First-principles data

crystal & space group & system & experiment & functional & remark & calculated band gap [eV] \\
\hline
HfB & Cmcm & - & HfB (cubic, Fm-3m): band gap = 0 eV (a metal, no gap) & HSEsol+SOC & - & 0.00 \\
PbZn$_4$S$_2$Se$_3$ & R3m, #160 & - & - & r2SCAN+rVV10 & - & 0.69 \\
ordered In$_{0.75}$Ga$_{0.25}$P & P$\bar{4}$m2, #115 & - & In0.75Ga0.25P (P63mc): band gap = 1.6 eV (nanostructure, 10 K, photoluminescence assigned to band-to-band emission) & mTASK & - & 1.97 \\
Ba$_2$Pd$_3$Ga & Pmm2, #25 & - & - & BEEF-vdW & - & 0.00 \\
ordered Cd$_{0.25}$Hg$_{0.5}$Zn$_{0.25}$Te & P$\bar{4}$m2, #115 & - & - & evGW0@r2SCAN & - & 0.76 \\
ordered BaSe$_{0.75}$Te$_{0.25}$ & I4/mmm, #139 & +1% uniaxial strain along [110], other dimensions held & - & HSE & - & 2.65 \\
rock-salt MgSe & Fm-3m & - & MgSe (zinc blende, F-43m): band gap = 4.05 eV (300 K) & GGA-PBEsol & - & 1.76 \\
SnGeSi$_4$ & I$\bar{4}$m2, #119 & +1.2% shear strain between [110] and [001] & - & HSE & - & 0.85 \\
YIn$_2$AlN$_4$ & I$\bar{4}$, #82 & - & - & mTASK & - & 2.28 \\
ordered GaP$_{0.25}$As$_{0.5}$Sb$_{0.25}$ & Pmm2, #25 & - & - & HSE & - & 1.10 \\
CuIn$_3$Sb$_2$Te$_2$ & P$\bar{4}$m2, #115 & -2% uniaxial strain along [100] & - & GGA-PBEsol & - & 0.00 \\
L12 Ni$_3$Mn & - & on the lattice of Ni3Pd & unstrained Ni3Mn (ordered fcc, Pm-3m): band gap = 0 eV (metallic, no gap) & PBEsol+DMFT & - & 0.00 \\
PbGe$_5$Si$_2$ & Pmm2, #25 & - & - & HISS & doubtful & 0.85 \\
ordered Ba$_2$PCl$_{0.5}$Br$_{0.5}$ & P2/m, #10 & - & - & DD-r2SCANH & - & 2.48 \\
BeCd3Se4 & I-42m & - & - & vdW-DF3-opt2 & - & 0.92 \\
HgGaBr$_4$ & P$\bar{1}$, #2 & at 3 GPa & - & GW (G₀W₀@r2SCAN) & - & 4.11 \\
PdS2Cl6 & P-1 & at 2 GPa & - & EV93 & - & 1.61 \\
CuAl & Pmmm & on the lattice of PtAl & unstrained CuAl (C2/m): band gap = 0 eV (metallic, no gap) & r²SCAN & - & 0.00 \\
Ti$_2$Rh$_2$BiAs & P$\bar{4}$m2, #115 & - & - & HSE & - & 1.41 \\
Cs4KCuO2Se & P4/mmm & - & - & r2SCANh & - & 1.81 \\
AgIn$_2$AlF$_6$ & Fm$\bar{3}$m, #225 & - & - & r²SCAN & - & 3.22 \\
AlS & P63/mmc & at 6 GPa & - & DD-RSH-CAM & - & 2.17 \\
Ta$_2$W$_3$Ti$_4$ & P$\bar{3}$m1, #164 & - & - & HISS & - & 0.00 \\
GaP & P6$_3$/mmc, #194 & at 2 GPa & GaP (zinc-blende, F-43m) at ambient pressure: band gap = 2.3 eV (indirect) & HSE & - & 0.00 \\